Calculated properties

Nb2Rh5Si (space group Pbam) was studied in DFT-r2SCAN, where its spectral reflectance R(λ) at 450 nm equals 57 %, its spectral reflectance R(λ) at 550 nm equals 56 %, its spectral reflectance R(λ) at 633 nm equals 55 % and its spectral reflectance R(λ) at 650 nm equals 55 %. O15 Pd4 Sr7 (space group Pc, monoclinic) was studied in r2SCAN shifted to the HSE06 gap, where its theoretical excess of the optical onset over the energy gap equals 0.07 eV, its direct absorption onset at α = 10 μm⁻¹ equals 3.04 eV, its direct absorption coefficient at 589 nm equals 0.00 per μm and its photovoltaic efficiency limit of a 0.5 μm film from direct optical transitions equals 8.0 %. Within DFT-r2SCAN, Ag1 Y4 Zn1 (space group P4/mmm, tetragonal) is found to have a magnetic moment per atom of 0.38 μB/atom. Within DFT-r2SCAN, K3La2YO6 (space group C2/m) is found to have a distance to the convex hull of 9 meV per atom, a cohesive energy Ec of 5.54 eV/atom and a ρ of 4.53 g/cm^3. Cr3 Hf1 Pt12 (space group P4/mmm, tetragonal) was studied in DFT-r2SCAN, where its net spin magnetic moment including spin–orbit interaction equals 9.15 μB per formula unit. Within DFT-r2SCAN, O4 Ti1 Zr1 (space group Cmmm, orthorhombic) is found to have a bandgap (r2SCAN, SOC not included) of 2.51 eV. Experiment gives O4 Ti1 Zr1 (alloy, Pbcn) a band gap of 3.65 eV (diffuse reflectance at room temperature). Within DFT-r2SCAN, Au1 Li1 Sn1 (space group P6₃/mmc, hexagonal) is found to have a resistivity × MFP, worst axis of 16.2 ×10⁻¹⁶ Ω m². Within r2SCAN+rVV10, Au1 I6 Na2 Te1 (space group P1, triclinic) is found to have an effective mass mn* for electrons 20° away from [1−11] of 1.2 m₀, an effective electron mass at 21° to the a direction of 3.5 m₀ and an effective mass mn* for electrons 10° away from [1−1−1] of 11 m₀.